With DFT (LDA), we obtain for Au5Cu3 in P4/mmm a density of electronic states g(E) within roughly 0.2 eV on either side of the Fermi level of 0.307 states/eV per atom.
With r²SCAN+rVV10, we obtain for Al3Ni5 in Cmmm (+2% biaxial strain in the (100) plane) a mean atomic volume of 11 Å^3/atom.
Calculations on ordered ZnS0.25Se0.25Te0.5 in Cm with DFT (LDA) (remark: doubtful: it includes the strain energy of another functional's geometry) yield a formation energy of -0.5 eV per atom.
Calculations on Si2Sn in Imma (-2.25% biaxial strain in the (001) plane, other dimensions held) with MS-B86bl yield a computed band gap of 0.0 eV.
Calculations on BCuMgRh2 in P4/mmm with AM05 (remark: doubtful) yield a density of electronic states g(E) within roughly 0.2 eV on either side of the Fermi level of 0.118 states/eV per atom.
Calculations on BaPdZnAs2 in I-4m2 with DFT (LDA) (remark: doubtful: it includes the strain energy of another functional's geometry) yield a formation energy of -0.7 eV per atom.
Calculations on Se in C2/m with HSE03 yield a computed band gap of 0.0 eV. Measurements on Se (hexagonal selenium, P3121) find a band gap of 1.8 eV (quoted experimental value).
Calculations on As2YZr in R-3m with DFT-r2SCAN yield a computed band gap of 0.0 eV.